{"compound": "ferroelectric LiNbO₃", "space_group": "R3c", "method": "r²SCAN+D3", "electronic dielectric constant": 4.94, "lab value": "electronic permittivity = 4.5 (single crystal, at 1060 nm, square of refractive index at 1.06 um)"}
{"compound": "neodymium boride NdB₆", "space_group": "Pm3̄m", "system": "r2SCAN-optimized structure", "method": "HISS", "remark": "4f levels left out", "calculated energy gap [eV]": 0.00}
{"compound": "α-TiPt", "method": "DFT-PBE", "magnetization M [μ_B/atom]": 0.00}
{"compound": "2H-SnS₂", "space_group": "P3̄m1", "method": "DFT-r2SCAN", "εs": 12.3, "lab value": "static permittivity = 17.8 (in the basal plane)"}